At the vdW-DF3-opt2 level, the ZrPd2In (110) surface in P4/mmm (d_slab = 7.2 Å) shows a theoretical band gap of 0.00 eV. In the lab, bulk ZrPd2In (Heusler, Fm-3m) shows a band gap of 0 eV (a metal, no gap).

At the HSE06 level, the Cd4HgO5 (100) surface in C2/m (d_slab = 19.3 Å) (remark: doubtful) shows a theoretical band gap of 0.44 eV.

At the LDA level, TaPdTe5 in Cmcm shows a theoretical band gap of 0.00 eV. When TaPdTe5 (Cmcm) is measured, the band gap is 0 eV (layered orthorhombic, metallic, no gap).

At the HISS level, the CdHg3S2Te2 (11-20) surface in R3m (d_slab = 6.6 Å) shows a theoretical band gap of 1.95 eV.

At the HSE06 level, Cs4HgP2 in R-3m shows a theoretical band gap of 1.33 eV.

At the HSE06 level, Y3Ga2Ge2 in C2/m shows a theoretical band gap of 0.00 eV.

At the r2SCAN level, the KGdPdO3 (100) surface in C2/m (d_slab = 6.3 Å) shows a theoretical band gap of 0.93 eV.

According to r2SCAN, Lu3ScHfN4 in Cm has a theoretical band gap of 0.00 eV.

According to r2SCAN+D3(BJ)-ATM, the SrVO3 (010) surface in P2_1/m (d_slab = 4.0 Å) has a theoretical band gap of 1.28 eV.

According to HSE06, the CaHgI2 (11-20) surface in R-3m (d_slab = 6.6 Å) has a theoretical band gap of 4.08 eV.

At the r2SCAN+D3(BJ)-ATM level, the Rh3Cu7 (110) surface in C2/m (d_slab = 10.5 Å) shows a theoretical band gap of 0.00 eV.

At the LDA level, the Mg2Pd3As2 (100) surface in C2/m (d_slab = 9.5 Å) shows a theoretical band gap of 0.00 eV.